DFT results

Ta₂NbSe₂Te₄ in Cm, No. 8, neutral Nb-on-Te antisite (site 2 of 4), 27-atom host supercell, chemical potentials taken from the elemental phases / PET-OMat-S (machine-learned potential) (remark: doubtful: it includes the strain energy of another functional's geometry) / defect formation energy: 2.70 eV
HfWO₄ (100) surface in Pmn2₁, No. 31, thickness t = 6.1 Å / LDA / ionization energy: 3.88 eV
NbSe2 in R-3m, sheet, 4 layers / optB88-vdW / work function: 5.21 eV; vs measured: NbSe2 (P63/mmc): work function = 5.9 eV
C₄As₃PTe₂, 2D sheet / PBE / density of states within about 0.4 eV of the Fermi level: 0.232 states/eV per atom
SnSiO₄ (100) surface in I4̄, No. 82, thickness t = 5.3 Å / PBEsol / theoretical band gap: 2.56 eV
In7AlP2As6 in Pm / MACE-MPA-0 (machine-learned potential) / energy of formation: -0.27 eV/atom
In₄AlGaP₆ in P1, No. 1 / PBEsol / mean distance from Al to its 4 nearest neighbours: 2.392 Å
CuCrS₂ (copper chromium disulfide) in R3m, No. 160, neutral interstitial H, cell size N_atoms = 28 / r2SCAN / net spin moment of the cell: 22 μB / largest spin moment on one atom: 2.789 μB
willemite-II silicon nitride in I4̄3d, No. 220, O-on-N substitution, doped with 6.25% oxygen / HSEsol (remark: doubtful) / net spin moment of the cell: 0.000 μB / largest spin moment on one atom: 0.000 μB
Zr₆CN₅ in Cmmm, No. 65 / PBEsol / volume: 11.9 Å³/atom
IrO₂ (iridium oxide), (001)-cut slab, ca. 10 Å thick, outermost iridium exchanged for tin / PBE / work function: 4.67 eV
SnPtS₂Se₂ in P3m1, No. 156 / PBE0 / theoretical widest gap near the Fermi level: 1.701 eV / theoretical gap between filled and empty levels: 1.701 eV